Simulation summary

monoclinic ordered Ga₁.₅Al₀.₅O₃ (Cm), under biaxial strain of -1.5% in the (001) plane by HSE06@PBE → calculated direct band gap 4.695 eV [expt.: Ga1.5Al0.5O3 (alloy, monoclinic beta, C2/m): band gap = 5.15 eV (film, XPS energy loss onset)]
MgAu₂SiS₄, isolated sheet by HSE06@PBE → calculated direct band gap 2.822 eV
K3NaSe2O8 (P-3m1), on the lattice of K3NaS2O8 by HSE06@PBE → calculated direct band gap 6.186 eV
rhombohedral KAsGeO (R3m) by HSE06@PBE → calculated direct band gap 1.495 eV
hexagonal boron monoarsenide (P6̄m2) by hybrid DFT (HSE06) → calculated direct band gap 1.043 eV [expt.: BAs (F-43m): smallest direct gap = 4.12 eV (298 K, ellipsometry)]
rock-salt BaO (Fm-3m) by PBE0@PBE → calculated direct band gap 4.304 eV [expt.: smallest direct gap = 3.98 eV (NaCl type, single crystal, 2 K, direct gap at X point)]
Cd3HgS4 (P3m1) by PBE0@PBE → calculated direct band gap 2.179 eV
W4S7Se (P3m1), +2.4% uniaxial strain along [1-100] by DFT-PBE → calculated direct band gap 1.231 eV
cinnabar-type mercury(II) telluride, (0001) in-plane biaxial strain of +2.25%, no out-of-plane cell relaxation by hybrid DFT (HSE06) → calculated direct band gap 0.935 eV [expt.: unstrained HgTe (F-43m): band gap = 0.0 eV (300 K)]
hexagonal zinc monosulfide, under biaxial strain of +2.4% in the (0001) plane by DFT-PBE → calculated direct band gap 1.916 eV [expt.: unstrained ZnS (2H, P63mc): band gap = 3.91 eV (2 K, gap at Gamma)]
rhombohedral HfGeSi₄N₈ (R3m), under biaxial strain of -3% in the (101̄0) plane by PBE0@PBE → calculated direct band gap 3.393 eV
orthorhombic ordered MoSe₀.₅Te₁.₅ (Imm2), under biaxial strain of +2% in the (010) plane by optB86b-vdW → calculated direct band gap 0.715 eV
rutile (titanium(IV) oxide), under biaxial strain of +0.75% in the (001) plane by DFT-PBE → calculated direct band gap 1.905 eV [expt.: unstrained TiO2 (rutile, P42/mnm): smallest direct gap = 3.2 eV]
3R-moly disulfide (R3m) by HSE06@PBE → calculated direct band gap 2.433 eV
tetragonal Sn₂CO₂ (I4̄m2), under an applied pressure of 3 GPa by hybrid DFT (HSE06) → calculated direct band gap 1.491 eV
tetragonal BaCaZr₂O₆ (barium calcium zirconium oxide) (P4/mmm), in the unit cell of BaSrZr₂O₆ by B3LYP → calculated direct band gap 5.453 eV
tetragonal ordered Ga₀.₇₅Al₀.₂₅As (I4̄2m) by HSE06@PBE → calculated direct band gap 1.490 eV [expt.: Ga0.75Al0.25As (alloy, F-43m): band gap = 1.81 eV (film, 300 K, direct, reflectivity)]
rhombohedral ScLuAl₂O₆ (scandium lutetium aluminum oxide) (R3), in the unit cell of ScGaAl₂O₆ by DFT-PBEsol → calculated direct band gap 4.770 eV
monoclinic Ba₃Sn₂As₄ (barium tin arsenide) (P2₁/c), uniaxial strain ε = +3.6% along [001] by HSE06@PBE → calculated direct band gap 1.317 eV
rhombohedral lithium scandium tetrafluoride (R3̄m) by DFT-PBEsol → calculated direct band gap 6.024 eV
MgZn2SeTe2 (Imm2) by DFT-PBEsol → calculated direct band gap 1.163 eV
tetragonal Sc₂AlN₃ (scandium aluminum nitride) (I4/mmm), under biaxial strain of +2.4% in the (110) plane by DFT (r2SCAN) → calculated direct band gap 0.854 eV
GeBiSbTe₄, isolated sheet, biaxially strained in plane by +1.2% by hybrid DFT (HSE06) → calculated direct band gap 0.737 eV
4H-SiC (P63mc), at 10 GPa by GW (G0W0@PBE) → calculated direct band gap 4.316 eV [expt.: SiC (cubic, F-43m) at ambient pressure: smallest direct gap = 6.0 eV (300 K)]
tetragonal SrPbSn₂O₆ (strontium lead tin oxide) (I4̄2m) by DFT-PBEsol → calculated direct band gap 2.001 eV
ordered Cd₀.₅Zn₀.₅Br₂, isolated sheet by hybrid DFT (HSE06) → calculated direct band gap 4.751 eV
orthorhombic ordered AlP₀.₂₅As₀.₇₅ (Pmm2), under biaxial strain of -0.8% in the (001) plane by r2SCANh → calculated direct band gap 2.261 eV
rhombohedral InGaO₃ (indium gallium oxide) (R32), under biaxial strain of +3% in the (101̄0) plane by PBE+D3 → calculated direct band gap 1.464 eV [expt.: unstrained InGaO3 (β-Ga2O3 type, C2/m): band gap = 3.3 eV (approximate)]
orthorhombic Na₂TaNbO₆ (sodium tantalum niobium oxide) (Pmm2) by HSE06@PBE → calculated direct band gap 4.047 eV
monoclinic ordered In₀.₂₅Al₀.₇₅P (Pm), under an applied pressure of 1.5 GPa by GW (G0W0@PBEsol) → calculated direct band gap 2.444 eV
monoclinic ordered Ge₁.₅Si₁.₅N₄ (Pm) by WC → calculated direct band gap 3.190 eV
rhombohedral Rb₆OBr₄ (R3̄c) by DFT-PBE → calculated direct band gap 1.517 eV